Simulation summary

AlInNSb (R3m, rhombohedral), at a pressure of 4 GPa
functional: LDA
N(E) within ~0.2 eV of E$_{F}$: 0.213 states/eV per atom

Ca3Ga8 (Immm), +2% biaxial strain in the (001) plane
functional: r2SCAN
lattice parameter a: 4.352 angstrom
unit cell dimension b: 4.380 angstrom
c lattice constant: 25.25 angstrom
density ρ: 4.679 g/cc
mean nearest-neighbour (NN) spacing: 2.711 angstrom
min. Ca–1NN distance: 3.241 angstrom

Ni$_{4}$ZnY (Cmmm, orthorhombic)
functional: MACE-MPA-0 (machine-learned potential)
incompressibility: 130 GPa

Al2B2N3P (Amm2)
functional: PBE
V/N: 10 A^3/atom

AlFeLa$_{2}$O$_{6}$ (P4/mmm, tetragonal)
functional: r2SCAN
remark: doubtful
largest local spin magnetic moment μ$_{spin}$: 3.926 μB

CdCl2-type NiCl$_{2}$, (0001)-plane biaxial strain: -4.5%, cell clamped out of plane
functional: LDA+U
total magnetic moment per atom: 0.7 Bohr magnetons per atom

PtRhCu2 (R3m)
functional: PBEsol
density ρ: 13.58 g/cc
mean nearest-neighbour (NN) spacing: 2.551 angstrom
lattice parameter a: 2.659 angstrom
c lattice constant: 25.48 angstrom
average of the 12 shortest interatomic distances from the Rh site: 2.668 angstrom

TaSe2 (P63/mmc)
functional: PBE+D3(BJ)
lattice parameter a: 3.425 angstrom
c lattice constant: 12.70 angstrom
density ρ: 8.726 g/cc
mean nearest-neighbour (NN) spacing: 2.596 angstrom
observed: a = 3.436 Å (2H (C27)), density = 8.66 g/cm³ (2H)

NiZnLiF$_{6}$ (P$\bar{3}$1c, trigonal)
functional: PBE+U
V/N: 11 A^3/atom

hexagonal close-packed Ir
functional: PBEsol
V/N: 14 A^3/atom
observed: Ir (Fm-3m): volume = 14.15 Å³/atom (diffraction)

AlB2-type ZrB$_{2}$
functional: PBE
remark: without LO-TO splitting
highest Γ-point phonon frequency: 772 cm^-1

rock-salt MgS (Fm-3m), +2% biaxial strain in the (001) plane, other dimensions held
functional: WC
reciprocal of the direction-averaged inverse hole effective mass: 0.485 m_0